DFT results

Q: What does DFT (r2SCAN) give for CaLu2HfO6 (space group P-1)?
A: The magnetic moment is 0.0 μB/atom.

Q: What does r2SCAN+U give for iron(III) oxychloride (space group Pmmn, #59)?
A: The formation energy from the elements is -1.4 eV atom⁻¹.
In the lab, it shows a formation enthalpy of -414.2 kJ/mol (powder, 298 K, calorimetry).

Task: estimate the DFT (r2SCAN) result for LiCo₃S₄ (space group I4̄2m, #121).
Answer: D_calc 3.60 g/cc, atomization energy per atom 4.07 eV atom⁻¹ and D(E_F) 0.33 per eV per atom

Task: estimate the r2SCAN+rVV10 result for CsAg₂F₅ (space group I4₁md, #109).
Answer: maximum magnetic moment on an individual atom 0.45 μB, μ_0M_s 0.00 T and lowest energy among non-FM spin configurations, referenced to FM -37 meV per magnetic atom

Q: What does DFT (r2SCAN) give for Eu2SiS4 (space group P21/m)?
A: The D_calc is 4.51 g/cc, the energy relative to competing phases is 49 meV per atom and the atomization energy per atom is 4.70 eV atom⁻¹.
In the lab, it shows a density of 4.563 g/cm³ (monoclinic, 100 K, calculated from X-ray cell).

Q: What does r2SCAN+U give for Fe2F5 (space group C2)?
A: The D_calc is 3.78 g/cc and the energy relative to competing phases is 86 meV per atom.

Q: What does PBEsol+DMFT at 600 K, paramagnetic give for Lu₂Mn₁₃O₁₆ (space group C2/m, #12) (double counting: following, kelvin: 600)?
A: The paramagnetic bandgap E_g calculated with DMFT is 3.2 eV, the largest screened local moment along one axis from paramagnetic DMFT is 4.9 μB and the largest unscreened (instantaneous) local moment along one axis within DMFT is 4.87 μB.

Q: What does DFT (r2SCAN) give for Pd₂Cu₅Sn (space group P4/mmm, #123)?
A: The formation energy from the elements is -0.1 eV atom⁻¹.